Calculated properties

According to DFT-PBEsol, CoNiAgCuSn₄ (P2/m) ((1,1) superlattice) has a mass density of 8.664 g/cm³, a mean nearest-neighbor separation of 2.557 Å, an a-axis length of 5.163 Å, a unit-cell parameter b of 4.035 Å, a cell length c of 7.028 Å and an angle between the a and c axes of the conventional cell of 90.31 °.
At the DFT (r2SCAN) level, Pb₂Cd₂Se₂TeS (Pm) ((1,1) superlattice) shows an enthalpy of formation of -0.59 eV atom⁻¹.
According to DFT-PBEsol, Al₃PAs₂ (Imm2) has a directionally averaged hole effective mass (harmonic mean) of 0.271 m₀.
According to hybrid DFT (HSE06), an atomically thin sheet of boron antimonide (180°-twisted bilayer, Sb-on-Sb stacking) (remark: doubtful) has a work function of 4.31 eV.
According to PBEsol+D3(BJ), InGa₂AlAs₂P₂ (Pm) ((3,3) superlattice) has an electron band mass of 0.09 m₀.
According to DFT-PBEsol, ScVAl₂Sb₂ (F222) has an enthalpy of formation of -0.21 eV atom⁻¹.
According to DFT (r2SCAN), an atomically thin sheet of ZrSSe (parallel bilayer, Se-on-Se stacking) (remark: doubtful) has a valence band maximum below the vacuum level of 5.97 eV.
At the DFT-PBE level, RhPt (P4/mmm) ((3,3) superlattice) shows a ρ × λ parallel to the c axis of 5.062 10⁻¹⁶ Ω m².
According to DFT (LDA), an atomically thin sheet of Y₂Te₂Se (180°-twisted bilayer, Te-on-Te stacking) has a valence band maximum below the vacuum level of 5.87 eV.
At the DFT-PBEsol level, W6ReMo (P2/m) (1 + 1 superlattice) shows a cell volume per atom of 15.5 Å3/atom.
At the r2SCAN+rVV10 level, BaCaNCl (R3m) shows an enthalpy of formation of -1.74 eV atom⁻¹.
According to PET-MAD-S 1.6 (machine-learned potential), rhombohedral antimony (R3̄m) has a cell volume per atom of 31.7 Å3/atom. When it is measured, the volume is 29.96 Å³/atom (4 K, diffraction).
At the PET-MAD-S 1.6 (machine-learned potential) level, Ag₂AlGaTe₄ (P3m1) ((1,1) superlattice) shows a Voigt–Reuss–Hill shear modulus of 10.95 GPa, an E_VRH of 30.28 GPa, an elastic tensor component C11 of 59.48 GPa, an elastic tensor component C12 of 37.70 GPa, an elastic tensor component C13 of 29.29 GPa and an elastic tensor component C33 of 78.06 GPa.
According to PET-MAD-S 1.6 (machine-learned potential), AlAg (Pmma) ((1,1) superlattice) has a cell volume per atom of 16.4 Å3/atom. When AlAg (R-3m) is measured, the volume is 17.18 Å³/atom (diffraction).
At the DFT (r2SCAN) level, SrEuSi4 (I-4m2) shows an enthalpy of formation of -0.49 eV atom⁻¹.
According to DFT (r2SCAN), WMoRu6 (P-6m2) has a calculated Eg of 0.00 eV.